KMn4Ru2Te2 (space group I4/mmm) | DFT-r2SCAN | density: 6.42 g/cm³ | energy above competing phases: 82 meV/atom | cohesive energy: 3.87 eV/atom | states at Fermi level: 0.40 per eV per atom
Co2MnSe3 (space group I-4m2) | DFT-r2SCAN | calculated least direct gap: 1.05 eV
full-Heusler Co2MnSi | DFT-r2SCAN | density: 7.66 g/cm³ | energy above competing phases: -122 meV/atom | cohesive energy: 4.83 eV/atom | states at Fermi level: 0.28 per eV per atom
LaCoO2F (space group Pnma) | DFT-r2SCAN | calculated band gap: 1.4 eV
LaCoFeO6 (space group P312) | DFT-r2SCAN | calculated band gap: 0.8 eV
MnFe6PtN2 (space group P4/mmm) | DFT-r2SCAN | density: 8.99 g/cm³ | energy above competing phases: 30 meV/atom | states at Fermi level: 0.55 per eV per atom
CuMnCl4 (space group I-4m2) | r2SCAN+U | energy of formation: -1.1 eV/atom
Ba8Sb4H2O (space group I4/mmm) | r2SCAN+rVV10 | volume: 34 Å³/atom
L10 MnPd (space group P4/mmm) | DFT-r2SCAN | volume: 15 Å³/atom; vs expt.: volume = 14.84 Å³/atom (diffraction)
alpha-aluminium oxide hydroxide | DFT-HSE06 | calculated least direct gap: 7.64 eV
Mn2Ni3Ge (space group I4/mmm) | DFT-PBE | largest atomic moment: 3.22 μB | magnetisation: 0.62 T | size of the spin polarisation at Fermi level: 40 % | lead of parallel spins over the best other order: -112 meV per magnetic atom
Mn4AsCl5 (space group I4_1/amd) | r2SCAN+U | strain at the best simple match to Ni(001) that keeps its symmetry: 5.8 %
Mn4Ru2TlTe2 (space group I4/mmm) | DFT-r2SCAN | density: 7.96 g/cm³ | energy above competing phases: 49 meV/atom | cohesive energy: 3.84 eV/atom | states at Fermi level: 0.40 per eV per atom
Fe5Co4Rh (space group P4/mmm) | DFT-r2SCAN | volume: 12 Å³/atom
LaMnRuO6 (space group P312) | DFT-r2SCAN | largest atomic moment: 2.45 μB | magnetisation: 0.00 T | lead of parallel spins over the best other order: -75.9 meV per magnetic atom
Ba2SrAlO4F (space group P4/nmm) | DFT-r2SCAN | density: 4.79 g/cm³ | energy above competing phases: 160 meV/atom | cohesive energy: 5.58 eV/atom